1. ordered Sn0.5GeSi1.5N4 [#6], +2% uniaxial deformation along [010]: HSE06@PBE calculated band gap 3.6 eV
2. ordered CuGa0.5Al0.5O2 [#164]: GW (G0W0@PBEsol) calculated band gap 2.5 eV [experiment: CuGa0.5Al0.5O2 (alloy, R-3m): band gap 2.84 eV (optical absorption)]
3. gallium aluminum phosphide (Ga2AlP3) [#119], in the Ga2AlAs3 lattice: HSE06@PBE calculated band gap 2.0 eV
4. yttrium scandium indium nitride (YSc2InN4) [#119], -3% uniaxial deformation along [110]: DFT (PBEsol) calculated band gap 0.5 eV
5. gold(I) bromide (AuBr), nanosheet: r2SCAN meta-GGA calculated band gap 2.4 eV
6. BaCoF4 [Cmc21], +1% biaxial strain in the (001) plane, other dimensions held: r2SCAN meta-GGA calculated band gap 1.6 eV
7. cobalt palladium nickel silicide (CoPd3Ni2Si3) [#119]: r2SCAN meta-GGA calculated band gap 0.0 eV
8. Sn2GeSiO8 [Pmmm], -0.8% uniaxial strain along [100]: HSE06@PBE calculated band gap 2.8 eV
9. hafnium tantalum carbide (HfTaC2) [#166]: RPBE calculated band gap 0.0 eV
10. SnSSe, nanosheet: revPBE calculated band gap 0.9 eV
11. ordered Cd0.5Hg0.5Se [#115]: B3LYP calculated band gap 0.8 eV
12. Mg2Al2O5 [P-1]: r2SCAN meta-GGA calculated band gap 4.0 eV
13. GaAlBAs3 [#20]: HSE06@PBE calculated band gap 1.7 eV
14. NbZr2N3 [P-3m1]: DFT (PBE) calculated band gap 0.0 eV
15. Ag-Cu-Sn compound Ag2CuSn [#156], under an applied pressure of 2.5 GPa: PBEsol+D3(BJ) calculated band gap 0.0 eV
16. anatase titanium dioxide [#141], shear strain of +1.5% between the [100] and [001] directions: GLLB-SC calculated band gap 4.3 eV [experiment: unstrained TiO2 (anatase, I41/amd): band gap 3.18 eV]